[GGA-PBE] BaRh2B2 in No. 139: K0 = 91 GPa
[r²SCAN] MoCoBe in Cmcm: K0 = 221 GPa
[r²SCAN] Sc2Ru3Os in No. 194: K0 = 219 GPa
[r²SCAN] Mn3Si in No. 223, spin polarization neglected: K0 = 281 GPa
[r²SCAN] URu2Si2 in No. 139, spin polarization neglected: K0 = 197 GPa; vs experiment: URu2Si2 (I4/mmm): bulk modulus 190 GPa (powder, 6 K)
[r²SCAN] NaB2H7 in C2: K0 = 17 GPa
[r²SCAN] LiTcPt2 in No. 187: K0 = 161 GPa
[r²SCAN] Re4CoOsIr2 in No. 38: K0 = 374 GPa
[r²SCAN] RuPdP in No. 216: K0 = 227 GPa
[r²SCAN] SrI2 in No. 62: K0 = 19 GPa
[GGA-PBE] Ta6GaSn in Pm-3: K0 = 179 GPa
[r²SCAN] Ba3YRu2O9 in No. 194: K0 = 130 GPa
[r2SCAN+rVV10] CaCuBi in P63/mmc, no spin: K0 = 53 GPa
[r2SCAN+rVV10] TlHg2Br5 in P21/m: K0 = 16 GPa
[r2SCAN+rVV10] LiHg2InTe4 in No. 121: K0 = 34 GPa
[GGA-PBE] NiAs-type IrSn in No. 194: K0 = 155 GPa
[r²SCAN] Gd2Ni5Cu8Al4 in No. 12: K0 = 137 GPa
[r2SCAN+rVV10] CrAsO3 in No. 148: K0 = 49 GPa
[GGA-PBE] MgNi2H3 in No. 139: K0 = 124 GPa
[r²SCAN] Mo5RuH5 in No. 156: K0 = 277 GPa
[r2SCAN+rVV10] Hg2O in No. 2: K0 = 48 GPa
[r²SCAN] HfVN in No. 129: K0 = 247 GPa
[GGA-PBE] TiFeB in No. 189: K0 = 243 GPa
[GGA-PBE] CuO in No. 139: K0 = 78 GPa
[r²SCAN] base-centered orthorhombic (BCO) TiNi: K0 = 168 GPa; vs experiment: TiNi (phase not stated): bulk modulus 140 GPa
[r2SCAN+U] spessartine (Mn3Al2Si3O12): K0 = 179 GPa; vs experiment: bulk modulus 177.6 GPa (isothermal)
[r2SCAN+rVV10] BaVN2Br in No. 20: K0 = 60 GPa
[r2SCAN+rVV10] Rb2K2AuBi in No. 187: K0 = 14 GPa
[GGA-PBE] cubic Zr2C in Fd-3m: K0 = 128 GPa
[r²SCAN] TiBe2 in No. 191: K0 = 130 GPa
[r²SCAN] KVO3 in Pbcm: K0 = 33 GPa; vs experiment: bulk modulus 84.7 GPa (single crystal, linear P-V fit, diamond-anvil single-crystal XRD)
[r²SCAN] KYPt2As2 in No. 194: K0 = 67 GPa